{"compound": "RuAu₃", "space_group": "Pm3̄m, cubic", "method": "PET-OMat-S (machine-learned potential)", "lowest zone-center optical phonon frequency (negative if imaginary) [cm-1]": 78.81}
{"compound": "CdPt₅Sb", "space_group": "P4/mmm, tetragonal", "method": "PET-OMat-S (machine-learned potential)", "remark": "without LO-TO splitting", "highest optical phonon frequency at Γ [cm-1]": 193}
{"compound": "BaSrAu₄", "space_group": "Immm, orthorhombic", "method": "DFT-PBEsol", "E_form [eV atom⁻¹]": -0.67}
{"compound": "BaCu₂Se₂", "space_group": "P3̄m1, trigonal", "system": "lattice fixed to that of SrCu₂Se₂", "method": "evGW0@PBEsol", "calculated lowest direct bandgap [eV]": 1.443, "measured": "unstrained BaCu2Se2 (Pnma): band gap = 1.63 eV (diffuse reflectance)"}
{"compound": "SrCa₃Cu", "space_group": "Pm3̄m, cubic", "method": "DFT-PBEsol", "remark": "doubtful", "average DOS within approximately ±0.2 eV of the Fermi level [states/eV per atom]": 1.168}
{"compound": "TiMnPt₂", "space_group": "I4/mmm, tetragonal", "method": "SevenNet-l3i5 (machine-learned potential)", "remark": "without LO-TO splitting", "highest optical phonon frequency at Γ [cm-1]": 240}
{"compound": "KBa2PO", "space_group": "P4/mmm", "method": "BLYP+D3", "calculated lowest direct bandgap [eV]": 0.601}
{"compound": "CoAlSi", "space_group": "P21/m", "method": "SevenNet-0 (machine-learned potential)", "remark": "without LO-TO splitting", "highest optical phonon frequency at Γ [cm-1]": 373}
{"compound": "MgCdSe₂", "space_group": "Cm, monoclinic", "method": "DFT (LDA)", "energy relative to the composition-weighted average of CdSe and MgSe in their F4̄3m forms [meV per atom]": 3.767}
{"compound": "scheelite-type ScVO₄", "method": "SG4", "volume [Å^3/atom]": 10.3, "measured": "ScVO4 (I41/amd): volume = 11.72 Å³/atom (diffraction)"}
{"compound": "RbSbTe₂", "space_group": "R3̄m, rhombohedral", "method": "HLE17", "remark": "doubtful", "directionally averaged hole effective mass (harmonic mean) [mₑ]": 1.255}
{"compound": "La₂AsSe", "space_group": "P4/mmm, tetragonal", "method": "PET-OMAD-S (machine-learned potential)", "remark": "without LO-TO splitting", "highest optical phonon frequency at Γ [cm-1]": 151}
{"compound": "AsScSeTe2", "space_group": "R-3m", "method": "r²SCAN+rVV10", "volume [Å^3/atom]": 27.3}
{"compound": "Ti₂SnS₃Se₃", "space_group": "P3m1, trigonal", "system": "lattice fixed to that of Hf₂SnS₃Se₃", "method": "rVV10", "calculated E_gap [eV]": 0.00}
{"compound": "Ga₆N₂Sb₃As", "space_group": "P1, triclinic", "method": "PET-OMAD-S (machine-learned potential)", "bulk modulus [GPa]": 71}
{"compound": "La₄AsPI₄", "space_group": "C2/m, monoclinic", "method": "rVV10", "average DOS within approximately ±0.2 eV of the Fermi level [states/eV per atom]": 0.389}
{"compound": "Li₂TeI₆", "space_group": "R3̄, rhombohedral", "method": "HSE06+D3", "lowest zone-center optical phonon frequency (negative if imaginary) [cm-1]": 47.08}
{"compound": "MgLaCuAu", "space_group": "R3m", "system": "on the lattice of MgLaPtAu", "method": "DFT-PBEsol", "basal-plane resistivity scaling figure of merit (ρ0λ) [10⁻¹⁶ Ω m²]": 9.545, "(ρλ)_c [10⁻¹⁶ Ω m²]": 23.99}
{"compound": "Cd₄SSe₂Te", "space_group": "P4̄m2, tetragonal", "system": "under 2 GPa pressure", "method": "DFT-PBEsol", "volume [Å^3/atom]": 27.5}
{"compound": "CaSnO3", "space_group": "Cmcm", "system": "+2% uniaxial strain along [100], other dimensions held", "method": "DFT-PBEsol", "lowest zone-center optical phonon frequency (negative if imaginary) [cm-1]": 82.66, "ε∞ (isotropic average)": 4.405, "zero-frequency electronic refractive index (directional average)": 2.099}
{"compound": "gamma-TiCu", "space_group": "P4/nmm", "system": "-2.4% biaxial strain in the (100) plane", "method": "PET-OMAD-S (machine-learned potential)", "strain-induced change in total energy [meV per atom]": 6.711, "mean in-plane stress (negative in compression) [GPa]": -3.317}
{"compound": "LiZn2AlSe4", "space_group": "I-4", "method": "PET-MAD-S 1.6 (machine-learned potential)", "lowest zone-center optical phonon frequency (negative if imaginary) [cm-1]": 77.85}
{"compound": "Hf₂TiNbN₄", "space_group": "P3m1, trigonal", "method": "MACE-MPA-0 (machine-learned potential)", "lowest zone-center optical phonon frequency (negative if imaginary) [cm-1]": 96.23}
{"compound": "Ta₃Mo₃Sb₂", "space_group": "R32, rhombohedral", "method": "rVV10", "volume [Å^3/atom]": 18.0}